According to WC, the Zr<sub>La</sub> defect in LaCuO<sub>3</sub> (Ama2) (1 out of 8) has a calculated widest gap near the Fermi level of 0.799 eV and a calculated gap between filled and empty levels of 0.057 eV.
At the r2SCAN level, the Al<sub>i</sub><sup>×</sup> defect in CaAl<sub>2</sub>S<sub>2</sub>Se<sub>2</sub> (Cccm) (56-atom supercell) shows a net spin moment of the cell of 1 μB.
At the r2SCAN level, the V<sub>Hf</sub><sup>×</sup> defect (next to 8 Cu) in Hf<sub>3</sub>RuCu<sub>2</sub> (P4/mmm) (24-atom supercell) shows a mean outward shift of the defect site's first shell of neighbours of 0.089 Å and a largest shift of a host atom of 0.181 Å.
According to r2SCAN+SOC, the (0 0 1) surface plane of BaIn<sub>3</sub>Bi<sub>2</sub> (C2/m) (7.9-Å-thick slab) has a work function of 2.84 eV.
According to HSE06, Cu substituting for Au in WPt6Au (P4/mmm) (1 in 4) has a substitution energy of -0.58 eV.
At the r2SCAN level, Cu substituting for Pt in VPt3 (P63/mmc) (1 in 18) shows a lattice constant a of 5.491 Å, a lattice constant c of 4.478 Å, a mean distance from the doped site to its 12 nearest neighbours of 2.718 Å and a change in volume per atom of -0.802 %.
At the r2SCAN level, the (11-20) surface of FrRhF6 (R-3) (12.0 Å film) shows a surface energy of 0.09 J/m².
According to PBEsol, the (100) surface of LaAuAl (Imm2) (9.2 Å film) has a calculated band gap of 0.00 eV.
At the PBEsol level, LaFeO3 (R-3c) shows a lattice constant a of 5.432 Å, a lattice constant c of 13.09 Å, a density of 7.229 g/cm³, a mean distance to the nearest neighbour of 2.034 Å and a shortest distance between two atoms of 1.927 Å. When LaFeO3 (perovskite, Pnma) is measured, the density is 6.631 g/cm³ (from unit-cell volume).
At the PBE0-1/3 level, natrochalcite-type NaH<sub>3</sub>Co<sub>2</sub>Mo<sub>2</sub>O<sub>10</sub> shows a calculated widest gap near the Fermi level of 5.919 eV, a calculated gap between filled and empty levels of 5.919 eV and a largest spin moment on one atom of 2.739 μB.
At the optB88-vdW level, TaWGe (P-62m) (remark: doubtful: it includes the strain energy of another functional's geometry) shows a formation energy of 0.00 eV per atom.
At the r2SCAN level, Yb2Sb4O8BrCl (I4/mmm) shows a density of states within about 0.4 eV of the Fermi level of 0.281 states/eV per atom and an energy of mixing from YbSb2O4Br and YbSb2O4Cl in the P4/mmm structure of -1.267 meV/atom.
At the r2SCAN level, ScNbSi (I4/mmm) shows a formation energy of -0.68 eV per atom.
According to WC, Fe<sub>3</sub>Ge (Pm-3m) has a density of states within about 0.4 eV of the Fermi level of 0.949 states/eV per atom, a spin polarisation near the Fermi level of -46.82 % and a largest spin moment on one atom of 2.218 μB. In experiments on Fe3Ge (Pm-3m), the ordered moment is 2.2 μB (for Fe, by magnetisation measurements).
According to r2SCAN, the (0 0 1) surface plane of VSn (I4/mmm) (7.4-Å-thick slab) has a work function of 4.49 eV.
According to HSE06, the (111) surface of L12 TiAl3 (Pm-3m) (6.8 Å film) has a calculated band gap of 0.00 eV. When bulk TiAl3 (phase not stated) is measured, the band gap is 0 eV (metallic, no gap).
According to HSEsol, the (0 1 0) surface plane of KBr<sub>2</sub> (C2/m) (9.8-Å-thick slab) has a calculated smallest direct gap of 3.287 eV.
At the r2SCAN level, Se substituting for P in Hf2NiP (P-1) (1 in 8) shows a substitution energy of 0.92 eV.
At the r2SCAN level, TaRh<sub>2</sub>Ga (P4/mmm) shows a density of states within about 0.4 eV of the Fermi level of 0.453 states/eV per atom.
At the PBEsol level, a substitutional vanadium impurity at the Ti site (next to 4 Pt, 4 Ti and 4 Zn) in Ti<sub>3</sub>Pt<sub>2</sub>Zn (Pmma) (1 out of 12) (remark: doubtful) shows a net spin moment of the cell of 0.403 μB.
At the HSE06 level, SnGa4O7 (Pmn21) shows a calculated widest gap near the Fermi level of 3.886 eV and a calculated gap between filled and empty levels of 3.886 eV.
According to Stillinger-Weber (force field), HgZn<sub>4</sub>S<sub>3</sub>Te<sub>2</sub> (R3m) (remark: without LO-TO splitting) has a highest zone-center phonon of 418 cm⁻¹.
At the r2SCAN level, Au<sub>8</sub>Sn (I4/mmm) shows a lattice constant a of 8.918 Å, a lattice constant c of 4.102 Å, a density of 17.25 g/cm³, a mean distance to the nearest neighbour of 2.919 Å and a mean distance from Au to its 12 nearest neighbours of 2.947 Å.
At the SevenNet-0 (machine-learned potential) level, the (100) surface of Ca2ZnNAs (P21/m) (19.0 Å film) shows a surface energy of 0.56 J/m².
According to PBEsol, the Cl<sub>Se</sub> defect in Hf<sub>4</sub>SnC<sub>2</sub>Se (P-6m2) (1 out of 4) (remark: doubtful) has a substitution energy of 0.63 eV.
According to PBEsol, CoOsF<sub>6</sub> (R-3) has a largest spin moment on one atom of 2.566 μB.
At the PBEsol level, Te substituting for As in InAsS (P21/m) (1 in 8) shows a lattice constant a of 3.921 Å, a lattice constant b of 3.845 Å, a lattice constant c of 8.593 Å, a mean distance from the doped site to its 3 nearest neighbours of 2.768 Å and a change in volume per atom of 1.769 %.
According to r2SCAN, the H<sub>i</sub><sup>×</sup> defect in LaCo<sub>12</sub>B<sub>6</sub> (R-3m) (38-atom supercell) has a density of states within about 0.4 eV of the Fermi level of 0.625 states/eV per atom, a spin polarisation near the Fermi level of -29.48 %, a net spin moment of the cell of 18.62 μB and a largest spin moment on one atom of 1.412 μB.
At the r2SCAN+D4 level, the Hg<sub>Ag</sub> defect in AgC<sub>4</sub>N<sub>3</sub> (Ima2) (1 out of 4) shows a net spin moment of the cell of 1 μB and a largest spin moment on one atom of 0.290 μB.
At the revTPSS level, SrCaHf<sub>2</sub>Sb<sub>4</sub> (P2/m) (remark: doubtful: it includes the strain energy of another functional's geometry) shows an energy of mixing from CaHfSb2 and SrHfSb2 in the R-3m structure of 5.680 meV/atom.
According to HSE06, the (11-20) surface plane of AgCu<sub>6</sub> (R-3) (10.2-Å-thick slab) has a calculated band gap of 0.00 eV.
According to r2SCAN+rVV10, the (11-20) surface plane of ScNbC<sub>2</sub> (P6<sub>3</sub>/mmc) (4.8-Å-thick slab) has a work function of 3.52 eV.